Simulation summary

[r2SCAN] rhombohedral MgCd3SeTe3 [R3m, rhombohedral], [11-20], [0001] shear strain component = +2.4%: energy relative to the unstrained structure = 0.742 meV per atom, shearing stress = 0.300 GPa
[r2SCAN] cubic Sc6Sn2C [Fm-3m, cubic]: density = 4.632 g/cc, avg. NN distance rNN = 2.444 Å, unit-cell parameter a = 9.063 Å, ⟨dNN⟩ (C site, 6-fold coordination) = 2.227 Å
[GW (G0W0@HSE06)] rhombohedral InGa2Al2N5 [R3m, rhombohedral]: calculated minimum direct band gap = 2.454 eV
[HSE03] tetragonal Sc3Co2Ga [P4/mmm, tetragonal] (remark: doubtful): V/N = 17.4 A^3/atom
[PBEsol] tetragonal CrNi2Ag [P4/mmm, tetragonal], under an applied pressure of 5 GPa: lowest Γ-point phonon frequency excluding acoustic modes (imaginary reported as negative) = 112.5 1/cm
[SevenNet-l3i5 (machine-learned potential)] hexagonal lead monotelluride (PbTe) [P6_3/mmc, hexagonal], under uniaxial strain of -1.6% in the [11-20] direction: lowest Γ-point phonon frequency excluding acoustic modes (imaginary reported as negative) = 18.99 1/cm
[rSCAN] rhombohedral PtCoO2 [R-3m, rhombohedral], under an applied pressure of 5 GPa: electronic density of states near the Fermi level (within about 0.2 eV) = 0.126 states/eV per atom
[r2SCAN] monoclinic Sc2BiS4 [C2/m, monoclinic]: density = 4.167 g/cc, avg. NN distance rNN = 2.598 Å, unit-cell parameter a = 14.85 Å, unit-cell edge length b = 3.620 Å, cell parameter along the c axis = 6.589 Å, β (conventional cell) = 106.1 degrees
[LDA] tetragonal GaAsS4 [I-4, tetragonal] (remark: doubtful: it relaxed to a cell whose proportions differ from the given one's by over 8%; without LO-TO splitting): highest phonon wavenumber at q = 0 (without LO–TO splitting) = 400 1/cm
[HSE06] NiPtSb2 [P-3m1]: bulk elastic modulus = 132 GPa
[WC] quaternary Heusler MnCoNiSn: V/N = 13.2 A^3/atom
[PBEsol] orthorhombic cadmium aluminum selenide (CdAl2Se4) [Cccm, orthorhombic]: V/N = 23.4 A^3/atom; vs observed: CdAl2Se4 (I-4): volume = 25.20 Å³/atom (diffraction)